Calculated properties

Mn4Ni5 (space group I4/mmm), (001) in-plane biaxial strain of +3%
functional: CHGNet 0.3.0 (machine-learned potential)
remark: not the ground state
V/N: 12.1 Å³/atom

Sc3Ru2Ga (space group P4/mmm)
functional: PBEsol
remark: without LO-TO splitting
highest optical phonon frequency at Γ: 316 1/cm

ordered Mg2SnS1.5Se1.5 (space group Cm)
functional: BLYP
electron effective mass: 0.31 m_0

La2Au6Tl (space group P-3m1)
functional: PBEsol
elastic stiffness coefficient c33: 144.5 GPa
elastic stiffness coefficient c44: 34.86 GPa
Poisson's ratio (Hill): 0.411
polycrystalline longitudinal sound velocity: 2.979 km s⁻¹
transverse sound velocity v_t of the polycrystalline aggregate: 1.159 km s⁻¹
θ_D^el: 139.2 K

MgNi2Te3 (space group P6322)
functional: MGGAC
theoretical VBM–CBM gap: 0.00 eV

Mn3Pt (space group Pm-3n), 120° spin structure
functional: BLYP
density of states N(E) averaged over approximately E_F ± 0.2 eV: 1.586 states/eV per atom
largest atomic spin magnetic moment: 1.675 μB
lab value: Mn3Pt (Pm-3m): ordered moment = 3 μB (for Mn, 77 K, neutron powder diffraction)

beta-TeO2 (space group Pbca)
functional: HSE06+D3
V/N: 15.7 Å³/atom
lab value: volume = 15.36 Å³/atom (diffraction)

Cs2BaTe2 (space group Ibam)
functional: PET-OMAD-S+D3(BJ) (machine-learned potential)
bulk modulus: 12 GPa

CaSnAs2O8 (space group C2/m)
functional: HSE06
theoretical lowest direct band-gap energy E_dir: 4.321 eV

AgSn (space group Pm-3m)
functional: r2SCAN
ΔH_f: 0.21 eV atom⁻¹

Cr6FeCoB4 (space group Amm2), -0.8% biaxial strain in the (001) plane
functional: PET-OMat-S (machine-learned potential)
V/N: 9.1 Å³/atom

Cd6Rh2Pt (space group P-3m1)
functional: PBEsol
ΔH_f: -0.10 eV atom⁻¹

Ba4O2TeSe (space group Amm2), constrained to the Sr4O2TeSe lattice
functional: PBEsol
median energy of optical excitations: 5.589 eV

CuAu-ordered In0.5Ga0.5P
functional: GW (G0W0@PBEsol)
theoretical VBM–CBM gap: 1.60 eV
lab value: In0.5Ga0.5P (phase not stated): band gap = 1.83 eV (p-type)

Sr2MgS3 (space group P-3m1)
functional: LDA
ΔH_f: -2.02 eV atom⁻¹

SeO2 (space group Pmc21)
functional: r²SCAN+D3(BJ)
theoretical lowest direct band-gap energy E_dir: 4.339 eV

ordered Mg0.4Zn0.6Se0.6Te0.4 (space group R3m)
functional: PBEsol
electron effective mass: 0.10 m_0

Hf2WSi3C6 (space group P3m1)
functional: PBEsol
ΔH_f: 0.05 eV atom⁻¹

Ag4CuCl5 (space group R3m), (0001) in-plane biaxial strain of +0.8%
functional: PBEsol
remark: doubtful: the gap is so narrow that the bands may be inverted
m_h* (harmonic average over directions): 1.054 m_0

MnIrP (space group P-62m)
functional: PBEsol
theoretical VBM–CBM gap: 0.00 eV

CrMoO6 (space group P4/mmm)
functional: r2SCAN
V/N: 12.7 Å³/atom

Mn5Co (space group P-62m), [0001], [11-20] shear strain component = +1.5%
functional: r2SCAN
⟨d_NN⟩: 2.405 angstrom
shortest Co–neighbor distance in the first coordination shell: 2.403 angstrom
maximum first-shell Co–neighbour separation r_max: 2.462 angstrom

BaAgSeF (space group P4/nmm)
functional: revPBE0
theoretical lowest direct band-gap energy E_dir: 2.969 eV

Pb7SSe5Te (space group R3m), uniaxial [0001] strain of +3%
functional: GW (G0W0@r²SCAN)
theoretical VBM–CBM gap: 0.52 eV